Computed values

PBE run on hafnium titanium niobium nitride HfTiNb₂N₄ [P2/m] (remark: doubtful: it includes the strain energy of another functional's geometry) finished: heat of formation = -1.34 eV/atom
PET-MAD-S 1.6 (machine-learned potential) run on scandium indium nitride ScInN₂ [P-3m1], [0001] axis strained uniaxially by +2.4% finished: strain energy Es = 7.711 meV/atom, uniaxial tensile stress (negative in compression) = 8.548 GPa
PBEsol run on intermetallic MnCo₄Ni₃ [P-4m2], [001] axis strained uniaxially by +2% finished: electronic density of states near the Fermi level (within about 0.2 eV) = 1.152 states/eV per atom, electron spin polarization in an energy window around EF = -45.47 %, maximum spin magnetic moment on a single atom = 2.900 Bohr magnetons
optB88-vdW run on intermetallic AgIn [P4/mmm], starting from the P4/mmm structure finished: electronic density of states near the Fermi level (within about 0.2 eV) = 0.352 states/eV per atom, ⟨vF⟩ = 12.71 10⁵ m/s
PBE run on tantalum tungsten nitride TaW₃N₄ [Amm2], biaxial ε∥ = -1%, (001) plane finished: electronic density of states near the Fermi level (within about 0.2 eV) = 0.469 states/eV per atom, strain energy Es = 4.953 meV/atom, mean biaxial stress (tension positive) = -7.680 GPa
PBE run on vacancy-ordered double perovskite rubidium hexabromostannate, biaxial ε∥ = -0.5%, (110) plane finished: calculated direct gap Eg,dir = 1.288 eV
PBE run on GaAl7N8 [P3m1], -2.25% biaxial strain in the (0001) plane finished: unit-cell parameter a = 3.069 Å, c lattice constant = 20.43 Å, ρ = 3.695 g/cc, ⟨dNN⟩ = 1.883 Å, shortest Al nearest-neighbour distance = 1.877 Å, distance from aluminum to the furthest atom in its first coordination sphere = 1.906 Å
PBE run on titanium tungsten platinum silicide Ti₂WPtSi₄ [Pm] finished: calculated bandgap energy = 0.00 eV
r2SCAN+rVV10 run on intermetallic RuRhCo₂ [Cmmm], biaxial ε∥ = +0.8%, (001) plane (remark: doubtful) finished: strain energy Es = 1.767 meV/atom, mean biaxial stress (tension positive) = 2.912 GPa
LDA run on In₃PAs₂ [P3m1], [0001] axis strained uniaxially by +2% (remark: without LO-TO splitting) finished: highest phonon wavenumber at q = 0 (without LO–TO splitting) = 309 cm^-1
PBEsol run on BaPd2PAs [P4mm] finished: unit-cell parameter a = 4.276 Å, c lattice constant = 5.669 Å, ρ = 7.306 g/cc, ⟨dNN⟩ = 2.629 Å, shortest Ba nearest-neighbour distance = 3.363 Å, distance from barium to the furthest atom in its first coordination sphere = 3.625 Å
Vashishta (force field) run on 2H-silicon carbide, initially wurtzite finished: relative total energy (R3m phase taken as zero) = 5.99 meV/atom
PBE0@PBE run on Li₂TaSbO₆ [R3] finished: calculated direct gap Eg,dir = 5.600 eV
PET-OMat-S (machine-learned potential) run on tin cadmium telluride SnCdTe₂ [R-3m], shear strain of +1.12% between the [0001] and [11-20] directions finished: strain energy Es = 0.194 meV/atom, shear stress component = 0.186 GPa
SevenNet-l3i5+D3(BJ) (machine-learned potential) run on NaLiSbNbO₆ [R3] finished: lowest Γ-point phonon frequency excluding acoustic modes (imaginary reported as negative) = 109.7 cm^-1
PBEsol run on titanium tantalum silicide TiTaSi₂ [R-3m] finished: heat of formation = -0.31 eV/atom
PET-OMat-S (machine-learned potential) run on gallium scandium aluminum nitride GaScAl₂N₄ [R-3m] (remark: without LO-TO splitting) finished: highest phonon wavenumber at q = 0 (without LO–TO splitting) = 735 cm^-1
r²SCAN run on niobium titanium molybdenum nitride NbTiMoN₃ [Amm2], biaxial ε∥ = +0.8%, (001) plane finished: distance from niobium to the furthest atom in its first coordination sphere = 2.210 Å, perpendicular strain ε⊥ along the (001) normal = -0.378 %
PBE+D3(BJ) run on SnSi3C4 [Pmm2] finished: lowest Γ-point phonon frequency excluding acoustic modes (imaginary reported as negative) = 168.8 cm^-1
PET-MAD-S 1.6 (machine-learned potential) run on B₂NP [R3m], biaxial ε∥ = +1%, (0001) plane (remark: without LO-TO splitting) finished: highest phonon wavenumber at q = 0 (without LO–TO splitting) = 1008 cm^-1
GFN1-xTB (tight binding) run on 3R-MoSSe [R3m], -3% biaxial strain in the (0001) plane (remark: doubtful: it relaxed to a cell whose proportions differ from the given one's by over 8%) finished: lowest Γ-point phonon frequency excluding acoustic modes (imaginary reported as negative) = 174.6 cm^-1
PBE run on barium copper tin telluride BaCuSnTe₄ [I-4] finished: ρ = 5.836 g/cc, ⟨dNN⟩ = 2.808 Å, unit-cell parameter a = 8.867 Å, c lattice constant = 6.007 Å, average distance from the Cu site to its 4 nearest neighbors = 2.643 Å
revPBE run on intermetallic CoFe [Cmmm], biaxial ε∥ = -2%, (001) plane finished: volume per atom = 11.5 Å3/atom; vs lab value: unstrained CoFe (Pm-3m): volume 11.66 Å³/atom (diffraction)
SevenNet-0 (machine-learned potential) run on Hg₂SSe [P-4m2] finished: stiffness matrix element C44 = 10.77 GPa, ν (Hill average) = 0.400, longitudinal sound velocity vl (polycrystalline) = 2.789 km/s, speed of sound (shear waves, polycrystal) = 1.139 km/s, θD from elastic constants = 125.1 K
LDA run on YTaBr7Cl [P1], +1.2% biaxial strain in the (100) plane finished: calculated bandgap energy = 1.27 eV
PBEsol run on CrO [P42/mmc], +1.6% biaxial strain in the (001) plane, other dimensions held (remark: doubtful) finished: mh* (harmonic average over directions) = 6.129 m_0
r²SCAN run on beryllium sulfate [F-43m] finished: heat of formation = -1.90 eV/atom; vs lab value: BeSO4 (α, I-4): formation enthalpy -288.05 kcal/mol (298 K)
PET-OMat-S (machine-learned potential) run on NiCo2B [Pnma], +0.75% biaxial strain in the (001) plane finished: volume per atom = 9.4 Å3/atom
AM05 run on PbCdH4 [P4/mmm] finished: volume per atom = 12.2 Å3/atom
PBE run on tantalum niobium nitride Ta₃Nb₅N₈ [P3m1], [0001] axis strained uniaxially by +1% finished: electronic density of states near the Fermi level (within about 0.4 eV) = 0.097 states/eV per atom
optB88-vdW run on cobalt(II) bromide, nanosheet, uniaxial strain εxx = +1.6%, x ∥ shortest lattice vector finished: electronic density of states near the Fermi level (within about 0.2 eV) = 0.797 states/eV per atom, electron spin polarization in an energy window around EF = -53.75 %, maximum spin magnetic moment on a single atom = 2.383 Bohr magnetons
PBE+D3(BJ) run on cobalt copper antimonide CoCuSb₆ [Pmn2₁], [010] axis strained uniaxially by +3% finished: distance from cobalt to the furthest atom in its first coordination sphere = 2.694 Å, average transverse strain = -1.359 %